ordered ZnTe₀.₅Se₀.₅ (R3m), neutral vacancy on the Zn sublattice (V_Zn) by r²SCAN+rVV10 => change of the net moment by a vacancy 0.00 μB
V₂RuGe (F4̄3m) by r2SCAN meta-GGA => bulk modulus 207 GPa
Ag₂HgGeTe₃S (Cm) by HSE06 with spin-orbit coupling where it matters, averaged at 300 K, over all directions => mean hole mass in HSE06 0.30 mₑ
MgCuIn (F4̄3m) by r²SCAN+rVV10 => shear modulus 29 GPa, Young's modulus 75 GPa
Ba₂MgSn₆ (P3̄m1) by r2SCAN meta-GGA => bulk modulus 40 GPa
Sc2CoGeSi (C2/m) by r2SCAN meta-GGA => volume 16.4 Å³ per atom
SrLa₂Te₄ (I4̄2d) by r2SCAN meta-GGA => volume 33.7 Å³ per atom
karrooite (MgTi₂O₅) (Cmcm) by r²SCAN's harmonic phonons => zero-point shift of the gap at a fixed lattice, with r2SCAN's phonons -529 meV, shift of the gap at 300 K at a fixed lattice, with r2SCAN's phonons -572 meV
Ag2HgGeSe2S2 (Pc) by r2SCAN meta-GGA => density 5.97 g/cm³, energy above competing phases 5 meV/atom, cohesive energy 2.91 eV/atom
PrNiSn₂ (Cmcm), (001) surface plane, without spin polarization by r2SCAN meta-GGA => surface energy 0.90 J/m²
InGaTe3 (Cc), (010) surface, slab: large by the study of adsorption in HSE06+D4 (starting from r²SCAN's structures) => adsorption energy of CO by HSE06+D4 -0.43 eV
BaSeO₃ (P2₁/m) by PBEsol ΔSCF, scaled to measurement => estimated energy of Ce³⁺'s lowest 4f-5d absorption 3.92 eV
CuIn₂AsS₂ (I4̄m2), (001) surface plane by r2SCAN meta-GGA => surface energy 0.27 J/m²
TiW₇ (Im3̄m) by DFT (PBEsol) => bulk modulus 298 GPa
NaCuIn₂Te₄ (I4̄) by r²SCAN+rVV10 => binding energy of a hydrogen-like donor 11.8 meV, orbital radius of a hydrogen-like donor 54.5 Å, static permittivity that screens a point charge 11.1
CaCoN (P4₂/mmc) by r2SCAN meta-GGA => formation energy -0.71 eV per atom